Calculated properties

Crystal & Symmetry & Case & Functional & Result & measured \\
\hline
In$_2$S$_3$ & P6$_1$ & Al$_\text{In}$ center (5-fold site), site fraction 1/12 & DFT-PBEsol & a 6.872 Å; c-axis lattice parameter 18.54 Å; average nearest-neighbor distance at the 5-coordinate dopant site 2.398 Å; relative change in volume per atom -1.512 % & - \\
Pt$_6$TiSi$_2$ & P3 & Sb$_\text{Si}$ center (site 1 of 2), site fraction 1/6 & DFT-PBEsol & a 6.798 Å; c-axis lattice parameter 3.395 Å; average nearest-neighbor distance at the 9-coordinate dopant site 2.751 Å; relative change in volume per atom 2.539 % & - \\
BaNCSCl & P2$_1$/m & - & DFT-r2SCAN & a 5.880 Å; unit cell dimension b 4.638 Å; c-axis lattice parameter 8.717 Å; density ρ 3.267 g/cc; nearest-neighbor distance averaged over all atoms 2.002 Å; β (conventional cell) 99.17 deg & a = 5.886, b = 4.658, c = 8.644 Å (single crystal, single-crystal X-ray diffraction, on the paper's own axes) \\
Ni2B & I4/mcm & Ga substituting for B, 25% Ga & DFT-r2SCAN & a 5.087 Å; c-axis lattice parameter 4.358 Å; average nearest-neighbor distance at the 10-coordinate dopant site 2.286 Å; relative change in volume per atom 10.19 % & - \\
CoFe & P2$_1$/m & - & DFT-PBE & a 2.473 Å; unit cell dimension b 4.012 Å; c-axis lattice parameter 4.702 Å; density ρ 8.312 g/cc; nearest-neighbor distance averaged over all atoms 2.431 Å; β (conventional cell) 100.5 deg & CoFe (wairauite, Pm-3m): density 8.2 g/cm³ \\
Cd$_2$Mg$_2$S$_3$Se & Pmm2 & Bi$_\text{Mg}$ center (next to 4 S), 12.5% Bi-doped & DFT (LDA) & a 4.174 Å; unit cell dimension b 4.137 Å; c-axis lattice parameter 11.29 Å; average nearest-neighbor distance at the 4-coordinate dopant site 2.736 Å; relative change in volume per atom 2.515 % & - \\
δ-TiH$_2$ & - & - & DFT-PBE & a 4.419 Å; density ρ 3.840 g/cc; nearest-neighbor distance averaged over all atoms 1.913 Å; shortest interatomic distance 1.913 Å & a = 4.44 Å (fcc), density 3.752 g/cm³ (fcc) \\
Al2SeS & P-3m1 & - & PBE+D3(BJ) & a 3.638 Å; c-axis lattice parameter 16.03 Å; density ρ 2.983 g/cc; nearest-neighbor distance averaged over all atoms 2.382 Å; average spacing between neighboring layers 8.014 Å & - \\
poitevinite (H$_2$CuSO$_5$) & - & N$_\text{O}$ center (site 2 of 5), 5% N-doped & PBE+D3(BJ) & a 5.020 Å; unit cell dimension b 5.225 Å; c-axis lattice parameter 7.656 Å; average nearest-neighbor distance at the 2-coordinate dopant site 1.576 Å; relative change in volume per atom -0.174 % & - \\
ThPd$_4$Al$_8$ & C2/m & Ag$_\text{Pd}$ center, site fraction 1/8 & DFT-r2SCAN & a 10.43 Å; unit cell dimension b 8.912 Å; c-axis lattice parameter 5.422 Å; average nearest-neighbor distance at the 10-coordinate dopant site 2.731 Å; relative change in volume per atom 0.913 % & - \\
Ba2Zr6BCl17 & I4/m & S substituting for Cl (site 4 of 4), 1 in 17 & DFT-PBEsol & a 11.55 Å; c-axis lattice parameter 9.742 Å; average nearest-neighbor distance at the 2-coordinate dopant site 2.461 Å; relative change in volume per atom -0.311 % & - \\
ZrTiN$_2$ & R-3m & - & DFT (LDA) & a 3.088 Å; c-axis lattice parameter 15.08 Å; density ρ 6.685 g/cc; nearest-neighbor distance averaged over all atoms 2.156 Å; shortest interatomic distance 2.130 Å & - \\
alpha′-Ag3In & Pm-3m & - & DFT-PBEsol & a 4.136 Å & a = 4.144 Å (diffraction) \\
CSi5 & P-6m2 & Sb substituting for Si (site 5 of 5), 1 in 30 & DFT-r2SCAN & a 3.611 Å; c-axis lattice parameter 18.13 Å; average nearest-neighbor distance at the 4-coordinate dopant site 2.511 Å; relative change in volume per atom 2.306 % & - \\
ZrPtSi2 & Pmc21 & - & DFT-r2SCAN & a 3.148 Å; unit cell dimension b 6.910 Å; c-axis lattice parameter 6.112 Å & - \\
LuAlO$_3$ & R3c & Cd$_\text{Al}$ center, 12.5% Cd-doped & DFT-r2SCAN & a 5.291 Å; c-axis lattice parameter 13.13 Å; average nearest-neighbor distance at the 6-coordinate dopant site 2.168 Å; relative change in volume per atom 6.303 % & - \\
Al$_2$TeSe & R3m & - & PBE+D3(BJ) & a 3.901 Å; c-axis lattice parameter 24.92 Å & - \\
HfZr$_2$TiO$_8$ & C222 & N$_\text{O}$ center (next to 1 Hf and 2 Zr), 12.5% N-doped & DFT-r2SCAN & a 5.613 Å; unit cell dimension b 10.40 Å; c-axis lattice parameter 5.638 Å; average nearest-neighbor distance at the 3-coordinate dopant site 2.133 Å; relative change in volume per atom 1.601 % & - \\
chlorargyrite (AgCl) & - & Na$_\text{Ag}$ center, site fraction 1/16 & DFT-PBE & a 5.611 Å; average nearest-neighbor distance at the 6-coordinate dopant site 2.831 Å; relative change in volume per atom 0.282 % & - \\
CoTe$_2$ & Pnnm & - & DFT-PBEsol & a 5.261 Å; unit cell dimension b 6.190 Å; c-axis lattice parameter 3.861 Å; density ρ 8.297 g/cc; nearest-neighbor distance averaged over all atoms 2.537 Å; shortest interatomic distance 2.537 Å & a = 5.318, b = 6.319 Å (orthorhombic marcasite, single crystal, 293 K, Pnnm setting, single-crystal X-ray diffraction, on the paper's own axes), density 8 g/cm³ (marcasite, from X-ray cell) \\
Hg4Se3Te & P3m1 & Bi substituting for Hg (site 1 of 4), 1 in 16 & DFT-r2SCAN & a 4.462 Å; c-axis lattice parameter 14.71 Å; average nearest-neighbor distance at the 4-coordinate dopant site 2.975 Å; relative change in volume per atom 2.147 % & - \\
In$_4$Te$_2$SeS & Cm & - & r2SCAN+D3(BJ) & a 17.37 Å; unit cell dimension b 4.141 Å; c-axis lattice parameter 7.170 Å; density ρ 5.368 g/cc; nearest-neighbor distance averaged over all atoms 2.699 Å; β (conventional cell) 97.87 deg & - \\
Ta$_3$NbO$_{10}$ & Pmm2 & Re$_\text{Ta}$ center (7-fold site), site fraction 1/6 & DFT-PBE & a 3.862 Å; unit cell dimension b 7.478 Å; c-axis lattice parameter 6.212 Å; average nearest-neighbor distance at the 7-coordinate dopant site 2.118 Å; relative change in volume per atom 0.510 % & - \\
GeSi$_2$C$_3$ & P3m1 & Al$_\text{Si}$ center (site 3 of 4), 6.25% Al-doped & DFT-PBE & a 3.158 Å; c-axis lattice parameter 15.55 Å; average nearest-neighbor distance at the 4-coordinate dopant site 1.997 Å; relative change in volume per atom 0.689 % & - \\